Calculated properties

When NbNi₉In₂ (P4/mmm) is calculated with PET-OMat-S (machine-learned potential), the shear modulus (Hill average) is 76.84 GPa, the Young's modulus (Hill average) is 200.6 GPa, the elastic constant C11 is 243.2 GPa, the elastic constant C12 is 137.7 GPa, the elastic constant C13 is 136.3 GPa and the elastic constant C33 is 236.3 GPa. We ran vdW-DF on PbGe2SnTe5 (P3m1) (at 0.5 GPa) and found that its volume is 34.4 Å³/atom. When CdHgSeTe (R3m) (+1% biaxial strain in the (0001) plane) is calculated with DFT (PBE), the energy relative to the unstrained cell is 1.298 meV/atom and the mean in-plane stress, positive in tension is 0.699 GPa. When perovskite holmium orthocobaltite is calculated with PBE+U, the volume is 10.4 Å³/atom. In experiments on it, the volume is 10.27 Å³/atom (diffraction).